Computed values

Formula	Symmetry	System	Functional	Coherence (tunnelling) conductivity normalised to total κ_L at 300 K (BTE, MLIP force constants) [%]	Four-phonon scattering rate normalized to the total rate for heat-carrying phonons at 300 K (BTE with MLP force constants) [%]	Thermal-conductivity-weighted median phonon mean free path at 300 K from the BTE with a machine-learning interatomic potential [nm]	Lattice thermal conductivity along the a axis at 300 K from the Boltzmann transport equation with a machine learning interatomic potential [W/m·K]	MLIP-based phonon thermal conductivity in the b direction at 300 K from Boltzmann transport theory [W/m·K]	κ_L,c(300 K) from MLIP + phonon BTE [W/m·K]	experimental value
rhombohedral Cu3NbSe3Te	R3m, No. 160	temperature: 300	Boltzmann equation in PET-MAD, on a structure that the potential relaxed and DFT didn't	6.45	25.3	59.2	1.84	1.84	1.90	-
orthorhombic ordered LuI0.5Br2.5	Fdd2, No. 43	temperature: 300	Boltzmann equation in PET-MAD, on a structure that the potential relaxed and DFT didn't	18.40	18.5	15.2	0.71	0.95	0.41	-
monoclinic HfSSe2	P21/m, No. 11	temperature: 300	Boltzmann equation in PET-MAD, on a structure that the potential relaxed and DFT didn't	4.42	20.2	12.4	2.95	4.44	0.34	-
rhombohedral Ge2OSi6Y	R-3m, No. 166	temperature: 300	Boltzmann equation in PET-MAD, on a structure that the potential relaxed and DFT didn't	2.43	6.4	56.6	29.37	29.37	7.58	-
RbZnInAs2	I-4m2	temperature: 300	Boltzmann equation in PET-MAD, on a structure that the potential relaxed and DFT didn't	10.47	18.1	9.5	1.36	1.36	0.61	-
cubic Ba2GaO6Ta	Fm-3m, No. 225	temperature: 300	Boltzmann equation in PET-MAD, on a structure that the potential relaxed and DFT didn't	4.35	5.0	30.5	9.59	9.59	9.59	-
AcZnAsO	P4/nmm	temperature: 300	Boltzmann equation in PET-MAD, on a structure that the potential relaxed and DFT didn't	1.91	9.7	20.0	6.09	6.09	1.78	-
trigonal AsGeO6Y	P312, No. 149	temperature: 300	Boltzmann equation in PET-MAD, on a structure that the potential relaxed and DFT didn't	2.14	2.4	42.2	16.46	16.46	12.03	-
rhombohedral BiPtRh3Te3Y4	R3m, No. 160	temperature: 300	Boltzmann equation in PET-MAD, on a structure that the potential relaxed and DFT didn't	9.61	7.8	23.9	1.59	1.59	1.91	-
Lu4HfGeSiO12	C2	temperature: 300	Boltzmann equation in PET-MAD, on a structure that the potential relaxed and DFT didn't	3.73	2.8	86.2	12.74	10.80	10.30	-
orthorhombic dysprosium orthoaluminate (DyAlO3)	Pnma, No. 62	temperature: 300	Boltzmann equation in PET-OMat, on a structure that the potential relaxed and DFT didn't	7.00	5.0	61.8	7.64	9.71	9.91	-
hexagonal gallium monotelluride (GaTe)	P63/mmc, No. 194	temperature: 300, grain: 50	Boltzmann equation in PET-MAD, on a structure that the potential relaxed and DFT didn't	0.18	9.4	197.2	23.34	23.34	1.57	GaTe (C2/m): thermal conductivity = 8 W/(m K) (single crystal, 300 K, laser flash)